formula, space group, system, theory, volume [Å^3/atom], observed
LiGaSi2O6, C2/c, -, r2SCAN+rVV10, 10.1, "volume 10.13 Å³/atom (323 K, diffraction)"
Co2ZnO4, "Fd-3m, no. 227", -, DFT (r2SCAN), 9.3, -
Sc2Zr3N4, P-3m1, -, DFT (r2SCAN), 13.1, -
ZnGeAsP, "I212121, no. 24", -, HSEsol, 20.8, -
Ti8C4N3, C2/m, -, DFT (r2SCAN), 10.4, -
VMn2O5, "C2/m, no. 12", -, r2SCAN+U, 13.6, -
SiN2H4F2, "C2/m, no. 12", -, r2SCAN+D4, 7.5, -
Zn2SnSiAs4, I-4, -, r2SCANh, 23.2, -
ordered Hg0.8Zn0.2Te, "R3m, no. 160", -, HSE06+D3, 32.2, -
BaLi2GeO4, "I-42m, no. 121", -, hybrid DFT (HSE06), 13.0, -
CoU, "I213, no. 199", no spin, DFT (r2SCAN), 15.3, CoU (I213): volume 16.05 Å³/atom (diffraction)
quadruple perovskite Mn4Cu3YbO12, -, -, r2SCAN+U, 9.5, -